DFT results

magnesium scandium selenide (MgSc2Se4) [I-42m] by r²SCAN+D3(BJ)-ATM => static dielectric constant 7.9
Hf2SnAs3 [P-4m2] by HSE06 => computed energy gap 0.00 eV
BaCaIrAgN [Imma], +1% biaxial strain in the (001) plane by PET-OMat-S (machine-learned potential) (remark: without LO-TO splitting) => maximum zone-center phonon frequency (no LO-TO splitting) 763 1/cm
RaHfO3 [Pm-3m] by r2SCAN => wavenumber of the lowest-lying optical phonon at the Brillouin zone centre (negative if imaginary) 112.9 1/cm, mean electronic dielectric constant ε∞ 4.402, orientationally averaged refractive index in the long-wavelength limit 2.098, double refraction (ne − no) 0.000
NiAs-type SnCu by TM => volume per atom 18.1 Å^3/atom [experimental value: volume = 19.33 Å³/atom (diffraction)]
GaAl2P3 [Imm2] by PBEsol => wavenumber of the lowest-lying optical phonon at the Brillouin zone centre (negative if imaginary) 111.9 1/cm, lattice thermal conductivity (κxx + κyy + κzz)/3 at room temperature 39.03 W/mK, isotopically pure lattice thermal conductivity κ_pure at room temperature, averaged over x, y and z 39.88 W/mK
ordered In0.75Al0.25P0.75As0.25 [Amm2], -1.2% biaxial strain in the (010) plane by r2SCAN => longest Al–neighbour distance in the first coordination sphere 2.470 angstrom, ε⊥ (normal to the (010) plane) 0.841 %
C11b Cr2Al [I4/mmm], -1.6% biaxial strain in the (110) plane by r2SCAN => a-axis lattice constant 2.921 angstrom, lattice constant c 8.501 angstrom, density 6.000 g/cm3, avg. NN distance rNN 2.407 angstrom, d_min(Al–first shell) 2.570 angstrom, longest Al–neighbour distance in the first coordination sphere 2.921 angstrom [experimental value: unstrained Cr2Al (C11, I4/mmm): a = 3, c = 8.63 Å; unstrained Cr2Al (I4/mmm): density = 5.633 g/cm³ (X-ray)]